{"formula": "orthorhombic intermetallic ZrAg5Sn2", "sg": "Pmm2", "case": "biaxial ε_∥ = -1%, (100) plane", "xc": "r2SCAN", "cell volume per atom [Å³ per atom]": 19.4}
{"formula": "ZnGeCl6", "sg": "R-3", "xc": "MACE-MPA-0 (machine-learned potential)", "cell volume per atom [Å³ per atom]": 23.5}
{"formula": "tetragonal ordered Zr0.75Ti0.25O2", "sg": "P-4m2", "case": "P = 5 GPa", "xc": "rigid-ion Morse (force field)", "remark": "doubtful", "cell volume per atom [Å³ per atom]": 10.6}
{"formula": "cubic titanium platinum silicide TiPtSi", "sg": "F-43m", "case": "biaxial ε_∥ = -1.6%, (001) plane", "xc": "PBE", "cell volume per atom [Å³ per atom]": 16.9}
{"formula": "monoclinic Li2CoGeO4", "sg": "P2/m", "case": "uniaxial strain ∥ [010]: +2%", "xc": "PBEsol", "cell volume per atom [Å³ per atom]": 8.9}
{"formula": "orthorhombic magnesium iron fluoride MgFeF4", "sg": "Cmmm", "case": "uniaxial strain ∥ [001]: -2.25%", "xc": "rSCAN", "cell volume per atom [Å³ per atom]": 11.2}
{"formula": "tetragonal ordered PbS0.5Se0.5", "sg": "P4/mmm", "xc": "PET-MAD-S 1.6 (machine-learned potential)", "cell volume per atom [Å³ per atom]": 28.2}
{"formula": "cubic intermetallic LaIn3", "sg": "Pm-3m", "xc": "r2SCAN", "cell volume per atom [Å³ per atom]": 27.0}
{"formula": "cubic SrZrO3", "sg": "Pm-3m", "case": "at 3 GPa", "expt.": "SrZrO3 (Pnma) at ambient pressure: volume 13.79 Å³/atom (diffraction)", "xc": "PBEsol", "cell volume per atom [Å³ per atom]": 14.1}
{"formula": "Pd4GeSi", "sg": "P-6m2", "case": "at 3 GPa", "xc": "PET-MAD-S 1.6 (machine-learned potential)", "cell volume per atom [Å³ per atom]": 14.2}
{"formula": "AuAgGa2", "sg": "Fm-3m", "case": "at 6 GPa", "xc": "PBEsol+D3(BJ)", "cell volume per atom [Å³ per atom]": 15.5}
{"formula": "orthorhombic intermetallic Co2PtPd", "sg": "Cmmm", "case": "uniaxial strain ∥ [001]: +1%", "xc": "PBE", "cell volume per atom [Å³ per atom]": 13.4}